When SrIn2O4 (Pnma) is measured, the volume is 13.10 Å³/atom (diffraction). We ran r2SCAN on SrIn2O4 (Cmcm) and found that its atomic volume is 13.4 Å3/atom.

We ran r2SCAN on Pd9AgAu2 (P-3m1) and found that its density is 13.03 g/cc, its nearest-neighbor distance averaged over all atoms is 2.791 Å, its lattice parameter a is 5.590 Å, its length of lattice vector c is 6.874 Å, its mean interatomic distance between silver and its 12 nearest neighbouring atoms is 2.800 Å and its mean interatomic distance between gold and its 12 nearest neighbouring atoms is 2.798 Å.

When nickel pyroarsenate (Ni2As2O7) (C2/m) (P = 15 GPa) is calculated with HSE06, the lowest ω_opt(Γ) (< 0 if imaginary) is -131.7 cm-1.

When Zr3S4Te2 (P-3m1) (+1% equibiaxial strain in (0001)) is calculated with r2SCAN+rVV10 (remark: without LO-TO splitting), the top zone-centre optical mode is 315 cm-1.